Simulation summary

Formula  Symmetry  System  measured  Functional  Remark  Result
ordered In0.6Al0.4As  #44  -  -  GGA-PBE  -  lattice parameter a 4.241 Å; unit-cell edge length b 21.25 Å; unit-cell edge length c 5.987 Å; crystal density 4.759 g cm⁻³; mean nearest-neighbor separation 2.549 Å; mean bond length at the As site for 4-fold coordination 2.600 Å
SnZrS2Se2  #6  sheet, 1 layer  -  r²SCAN  -  E_vac − EF 6.07 eV
ordered Cd0.5Zn0.5Te  #115  -  -  HSE06  -  computed band gap 1.83 eV
ordered Sn0.5Ge0.5Se  #26  -  -  rVV10  -  computed band gap 0.65 eV
α-GeTe  R3m  (11-20) surface, 16.6 Å film  -  LDA  doubtful: it includes the strain energy of another functional's geometry  specific surface energy 0.43 J/m^2
NbYSi4  #38  neutral C at an interstitial site (C_i), 30-atom cell  -  r²SCAN  -  average DOS within approximately ±0.4 eV of the Fermi level 0.328 states/eV per atom
calcium magnesium silicide  #62  -  -  PET-OMat-S (machine-learned potential)  -  formation energy -0.43 eV per atom
titania(B)  -  (1 0 0) surface plane, 11.6 Å film  bulk TiO2 (anatase, I41/amd): smallest direct gap = 3.98 eV (experiment quoted from earlier work)  HSE06  doubtful: the cell's symmetry or starting geometry may have kept it from a lower structure  computed minimum direct energy gap 3.479 eV
ordered In0.5Ga0.5Se0.75Te0.25  #156  Sn replacing Ga (Sn_Ga) (site 2 of 2), 1 in 8  -  optB86b-vdW  doubtful: it includes the strain energy of another functional's geometry  substitution energy E_sub 0.85 eV
Ti8N5  #115  neutral Ti-site vacancy (V_Ti) (site 3 of 4), 26-atom cell  -  r²SCAN  -  average DOS within approximately ±0.4 eV of the Fermi level 0.560 states/eV per atom
ordered Hf0.25Ti0.75N  #47  -  -  GGA-PBEsol  -  average DOS within approximately ±0.4 eV of the Fermi level 0.386 states/eV per atom
Ge2Sb2Te5  Cm  (010) surface, 12.0 Å film  -  GGA-PBEsol  -  electron affinity 4.16 eV
WNbSe4  #187  Cl replacing Se (Cl_Se) (next to 3 Nb), 1 in 16  -  PBE+D3(BJ)  -  substitution energy E_sub -1.05 eV
Ta2ScYO8  #3  Hf replacing Sc (Hf_Sc), 1 in 4  -  r²SCAN  -  net spin magnetisation per cell 1 μ_B; largest on-site spin moment 0.078 μ_B
β-silicon nitride(0001) surface  #176  4.4 Å film  Si3N4 (amorphous): electron affinity = 2 eV  GGA-PBEsol  -  electron affinity 4.66 eV
CuTi(1 0 0) surface  #62  5.2 Å film  -  GGA-PBE  -  specific surface energy 1.76 J/m^2
3R-molybdenum diselenide  -  -  MoSe2 (P63/mmc): formation enthalpy = -234.2 kJ/mol (powder, 298.15 K, fluorine-combustion calorimetry)  r²SCAN+rVV10  doubtful: it includes the strain energy of another functional's geometry  formation energy -0.74 eV per atom
olivine-type Mn2SiS4  -  Al replacing Mn (Al_Mn) (site 2 of 2), 1 in 8  -  GGA-PBE  -  computed energy gap between occupied and unoccupied states 0.000 eV
15R-silicon carbide  #160  -  a = 3.073, c = 37.7 Å (15R1 (cchch stacking), hexagonal axes)  GGA-PBE  -  lattice parameter a 3.093 Å; unit-cell edge length c 37.96 Å
Nb5TaN6  #189  -  -  r²SCAN+rVV10  -  average DOS within approximately ±0.4 eV of the Fermi level 0.176 states/eV per atom
TiTaAlC  P-3m1  -  -  PW91  -  average DOS within approximately ±0.4 eV of the Fermi level 0.318 states/eV per atom
orthorhombic platinum monogermanide(0 0 1) surface  -  9.1 Å film  -  r²SCAN  -  E_vac − EF 4.78 eV
zinc-blende Sn0.5Ge0.5  -  -  -  r²SCAN+rVV10  doubtful  average DOS within approximately ±0.2 eV of the Fermi level 0.025 states/eV per atom
ordered In0.75Ga0.25Se  #8  sheet, 2 layers  -  LDA  -  computed band gap 0.87 eV
iron(1 1 1) surface  #229  12.7 Å film  Fe (δ, Im-3m): mean surface energy = 2.08 J/m² (solid at melting point)  GGA-PBEsol  doubtful: it includes the strain energy of another functional's geometry  specific surface energy 3.67 J/m^2
MoW6N7  #8  neutral W-site vacancy (V_W) (site 3 of 6), 42-atom cell  -  GGA-PBE  -  average outward displacement of the defect's nearest neighbors 0.030 Å; maximum host-atom displacement 0.135 Å
zinc-blende Si0.5Ge0.5  -  -  -  GGA-PBEsol  -  Voigt–Reuss–Hill shear modulus 57.40 GPa; Young's modulus E in the Hill approximation 139.3 GPa; single-crystal elastic constant C11 137.6 GPa; single-crystal elastic constant C12 52.57 GPa; single-crystal elastic constant C44 70.20 GPa; Hill-averaged Poisson ratio 0.213
MoO3  R-3m  -  MoO3 (Pnma): volume = 12.68 Å³/atom (293 K, diffraction)  PET-OMAD-S (machine-learned potential)  -  atomic volume 13.6 Å3/atom
PtPd5Si3  Amm2  (010) surface, 22.4 Å film  -  GGA-PBE  doubtful: the k-mesh, or the interpolation on it, may be too coarse  average DOS within approximately ±0.2 eV of the Fermi level 0.224 states/eV per atom
paraelectric SbSI  Pnma  Si substituting for Sb, 1 in 8  -  rev-vdW-DF2  -  net spin magnetisation per cell 0.999 μ_B; largest on-site spin moment 0.225 μ_B
ferric titanate(0 0 1) surface  #63  5.1 Å film  -  MACE-MPA-0 (machine-learned potential)  not the ground state  specific surface energy 1.04 J/m^2
T2-Al2MgC2  #164  neutral C antisite on the Al site (C_Al), 30-atom cell  -  HSE06  -  computed widest gap in the density of states around EF 1.456 eV; computed energy gap between occupied and unoccupied states 0.000 eV